First-principles data

* Li2BaGeO4 (space group I-42m), (100) surface, 13.4 Å film: hybrid DFT (HSE06) computed energy band gap 4.53 eV
* Sn3HfS4Se4 (space group P1, triclinic), Te_S (site 1 of 3), 1 in 12: HSE12 computed largest energy gap near the Fermi level 1.288 eV, computed E_LUMO − E_HOMO 1.288 eV
* Pt3Pd3FeCr (space group Amm2, orthorhombic): MS-PBEl total magnetic moment per atom 0.96 μB per atom
* zero-dimensional perovskite Cs4PbBr6 (space group R-3c), Au substituting for Pb, 1 in 4: r²SCANh computed largest energy gap near the Fermi level 2.548 eV, computed E_LUMO − E_HOMO 1.446 eV, net spin magnetic moment per cell 1 Bohr magnetons, largest on-site spin moment 0.410 Bohr magnetons [measured: undoped Cs4PbBr6 (R-3c): optical gap = 3.9 eV (Pb2+ A-band transition energy)]
* SnGaZr4N2 (space group P-6m2, hexagonal): mBEEF near-Fermi-level density of states (DOS, window half-width ≈ 0.4 eV) 0.398 states/eV per atom
* NiMnFeCa4C5 (space group Cm, monoclinic): hybrid DFT (HSE06) computed energy band gap 0.00 eV
* WTi4 (space group P21/m, monoclinic): DFT (r2SCAN) a-axis length 5.213 Å, lattice constant b 4.603 Å, length of lattice vector c 7.148 Å, crystallographic density Dx 7.411 g/cc, average distance from each atom to its closest neighbor 2.625 Å, conventional unit-cell parameter β 101.3 deg
* In2MnZr6 (space group P-62m, hexagonal), neutral V_In, 27-atom cell, from the pure elements: DFT-LDA (remark: doubtful: it includes the strain energy of another functional's geometry) formation energy E_f 3.26 eV
* TlAg2AsS4 (space group I222, orthorhombic): MACE-MPA-0 (machine-learned potential) (remark: doubtful: it relaxed to a cell whose proportions differ from the given one's by over 8%) heat of formation -0.16 eV/atom
* Al4InSb5 (100) (space group I-4m2, tetragonal), 6.6 Å film: DFT (PBEsol) specific surface energy 0.62 J/m²
* PtIr3 (space group I4/mmm, tetragonal): PET-MAD-S 1.6 (machine-learned potential) cell volume per atom 14.5 Å³/atom
* IrAl2 (space group Cmcm): BEEF-vdW (remark: doubtful: it includes the strain energy of another functional's geometry) heat of formation -0.78 eV/atom
* GaZn2Sc3 (110) (space group P4/mmm, tetragonal), 9.3 Å film: DFT (PBEsol) specific surface energy 1.46 J/m²
* Au3TiMg2 (101) (space group P4/mmm, tetragonal), 12.1 Å film: hybrid DFT (HSE06) near-Fermi-level density of states (DOS, window half-width ≈ 0.2 eV) 0.398 states/eV per atom, spin polarisation of the electronic states near the Fermi level 5.36 %, largest on-site spin moment 1.258 Bohr magnetons
* Cu3Au-type Cu3Pt, Ti_Pt, 1 in 8: DFT (r2SCAN) substitution energy E_sub 0.56 eV
* YLa2Mg (110) (space group P4mm, tetragonal), 10.4 Å film: hybrid DFT (HSE06) computed energy band gap 0.00 eV
* super-Cmcm InSb (110), 8.7 Å film: DFT (PBEsol) average distance from each atom to its closest neighbor 2.942 Å, distance between the top and bottom atomic planes of the slab 8.072 Å, minimum nearest-neighbour distance 2.875 Å
* BiCuBaAs (100) (space group P4/nmm, tetragonal), 8.7 Å film: vdW-DF2 near-Fermi-level density of states (DOS, window half-width ≈ 0.2 eV) 0.419 states/eV per atom
* CsCl-type CoSc (110), 10.9 Å film: PBEsol+DMFT max. long-lived d moment (PM state) 0.712 Bohr magnetons, maximum short-time (τ = 0) d-shell moment 1.599 Bohr magnetons, mass enhancement m*/m 1.715
* Cu8Ag (0001) (space group R-3, rhombohedral), 6.3 Å film: SOGGA computed energy band gap 0.00 eV
* LiPtCaSr (space group Cm, monoclinic): PET-OMat-S (machine-learned potential) isotropic shear modulus μ (Hill approximation) 12.74 GPa, E_VRH 31.90 GPa, highest Gamma-point phonon wavenumber of the calculated cell 417.0 1/cm, energy relative to the composition-weighted average of Sr2PtLi and Ca2PtLi in their R3m forms 3.352 meV/atom, VRH Poisson's ratio 0.252, aggregate compressional wave velocity VP 2.917 km s⁻¹
* Hg2CdSeTe2 (space group C2, monoclinic), Ga_Hg (next to 2 Se and 2 Te), 1 in 10: hybrid DFT (HSE06) computed largest energy gap near the Fermi level 0.242 eV, computed E_LUMO − E_HOMO 0.000 eV
* Ta5V2C7 (space group R-3m), P substituting for C (site 4 of 4), 4.76% P: DFT (r2SCAN) near-Fermi-level density of states (DOS, window half-width ≈ 0.4 eV) 0.368 states/eV per atom
* Ta4N5 (space group I4/m, tetragonal), Ca_Ta, 25% Ca: DFT (r2SCAN) near-Fermi-level density of states (DOS, window half-width ≈ 0.4 eV) 0.219 states/eV per atom